Q: What does LDA give for Zr2InN (R3m) (remark: doubtful: it includes the strain energy of another functional's geometry)?
A: The formation energy is -1.32 eV/atom.

Q: What does MACE-MPA-0 (machine-learned potential) give for WRuIrRh (F222, #22)?
A: The highest zone-centre vibration of the computed cell is 210.1 cm⁻¹.

Task: estimate the LDA result for zinc-blende BeSe (F-43m, #216) (under an applied pressure of 5 GPa).
Answer: calculated band gap 2.38 eV
As measured, BeSe (adamantine, F-43m) at ambient pressure has a band gap of 4.3 eV (300 K).

Task: estimate the HSE06 result for RuPSe (P21/c) (on the lattice of RuAsSe).
Answer: calculated smallest direct gap 1.382 eV

Task: estimate the HISS result for Ti3Si (Pm-3n) (on the lattice of V3Si).
Answer: density of states within about 0.2 eV of the Fermi level 0.839 states/eV per atom

Task: estimate the PET-MAD-S 1.6 (machine-learned potential) result for La4Cu3Ge (Pmm2, #25) (remark: without LO-TO splitting).
Answer: highest zone-center phonon 170 cm-1

Task: estimate the MS-PBEl result for MgCu2SnS4 (P-42m) (on the lattice of MgCu2SnSe4).
Answer: density of states within about 0.2 eV of the Fermi level 0.205 states/eV per atom

Q: What does PBEsol give for Ti3P4 (Pnma)?
A: The volume is 15.7 Å³/atom.

Q: What does r2SCAN give for SrCaCl4 (Cmmm)?
A: The static dielectric constant is 6.5.

Q: What does MACE-MPA-0 (machine-learned potential) give for Zr5Zn (P-62m, #189)?
A: The shear modulus (Hill average) is 32.62 GPa, the Young's modulus (Hill average) is 87.60 GPa, the elastic constant C11 is 127.2 GPa, the elastic constant C12 is 79.38 GPa, the elastic constant C13 is 67.10 GPa and the elastic constant C33 is 155.5 GPa.

Q: What does HISS give for In5N3P2 (R-3m, #166)?
A: The volume is 15.2 Å³/atom.

Task: estimate the HSE06 result for TaV2N3 (P4/mmm, #123) (lattice fixed to that of TaNb2N3).
Answer: density of states within about 0.2 eV of the Fermi level 0.297 states/eV per atom, spin polarisation near the Fermi level 0.22 % and largest spin moment on one atom 1.814 μB

Q: What does HSE06 give for PbCdSn2Se4 (P2/m, #10)?
A: The calculated band gap is 0.00 eV.

Task: estimate the PET-OMAD-S+D3(BJ) (machine-learned potential) result for Ag2Ga2Te3S (C2, #5).
Answer: transverse speed of sound in a polycrystal 1.586 km/s and elastic Debye temperature 178.6 K

Q: What does PET-OMat-S (machine-learned potential) give for PbZn2HgSe2Te2 (Cm, #8)?
A: The formation energy is -0.37 eV/atom.

Q: What does r2SCAN give for trigonal BaSi2 (under an applied pressure of 2 GPa)?
A: The volume is 24.7 Å³/atom.
As measured, BaSi2 (P-3m1) at ambient pressure has a volume of 25.20 Å³/atom (diffraction).

Q: What does EAM (force field) give for TaW2Mo (Pm, #6)?
A: The shear modulus (Hill average) is 122.1 GPa, the Young's modulus (Hill average) is 317.5 GPa, the Poisson's ratio (Hill average) is 0.300, the longitudinal speed of sound in a polycrystal is 5.099 km/s, the transverse speed of sound in a polycrystal is 2.726 km/s and the elastic Debye temperature is 357.7 K.

Q: What does PBEsol give for BaTa2O6 (P-31m, #162) (+1.6% (0001) biaxial strain)?
A: The volume is 15.7 Å³/atom.

Task: estimate the r2SCAN result for MnCo2Sn3 (Cmmm, #65).
Answer: longest distance from Sn to its first shell of neighbours 3.190 Å

Q: What does PET-OMat-S (machine-learned potential) give for B4 MgSe (-0.75% (11-20) biaxial strain)?
A: The volume is 26.8 Å³/atom.

Q: What does HSE06 give for Zr3V3N4 (R32) (remark: without LO-TO splitting)?
A: The highest zone-center phonon is 673 cm-1.

Q: What does HSE06 give for In2Ga2AlAs5 (I-4m2, #119)?
A: The calculated band gap is 1.04 eV.

Q: What does PBEsol give for Sr2SbBr (P4/mmm, #123)?
A: The elastic constant C44 is 12.56 GPa, the Poisson's ratio (Hill average) is 0.243, the longitudinal speed of sound in a polycrystal is 3.537 km/s, the transverse speed of sound in a polycrystal is 2.060 km/s and the elastic Debye temperature is 209.0 K.

Q: What does HSE12 give for HfTaSi2 (P4/mmm, #123) (lattice fixed to that of HfTaAl2) (remark: doubtful)?
A: The mean Fermi velocity is 5.661 10⁵ m/s.

Task: estimate the PET-MAD-S 1.6 (machine-learned potential) result for Ba5RaAs3I3 (Cm, #8).
Answer: bulk modulus 25 GPa

Q: What does optB88-vdW give for BaPtPb3 (I4mm, #107)?
A: The shear modulus (Hill average) is 9.81 GPa, the Young's modulus (Hill average) is 27.45 GPa, the elastic constant C11 is 57.82 GPa, the elastic constant C12 is 39.38 GPa, the elastic constant C13 is 37.93 GPa and the elastic constant C33 is 59.39 GPa.

Task: estimate the r²SCAN-L result for Co2Zn2Si (P-3m1, #164).
Answer: density of states within about 0.2 eV of the Fermi level 0.590 states/eV per atom

Task: estimate the HSE06+BSE result for CaGa2Bi2O7 (R32, #155).
Answer: binding energy of the lowest direct exciton 0.639 eV, energy of the lowest bright exciton 3.857 eV and refractive index at 589 nm with excitons 2.143

Q: What does r²SCAN+D4+SOC give for Sb3GaP4 (P3m1, #156) (lattice fixed to that of In3GaP4)?
A: The calculated band gap is 0.00 eV.

Q: What does PET-OMAD-S (machine-learned potential) give for In2Al3N3P2 (R3m, #160)?
A: The elastic constant C44 is 31.63 GPa, the Poisson's ratio (Hill average) is 0.340, the Vickers hardness (empirical estimate) is 5.995 GPa, the longitudinal speed of sound in a polycrystal is 6.132 km/s, the transverse speed of sound in a polycrystal is 3.019 km/s and the elastic Debye temperature is 402.1 K.

Task: estimate the evGW@r²SCAN result for CdS (P4_2/mnm, #136) (uniaxially strained by -1.2% along [110]).
Answer: calculated band gap 2.61 eV
When unstrained CdS (P63mc) is measured, the band gap is 2.4 eV (295 K).

Q: What does vdW-DF-cx give for Hf2MnPd (Fm-3m)?
A: The volume is 16.4 Å³/atom.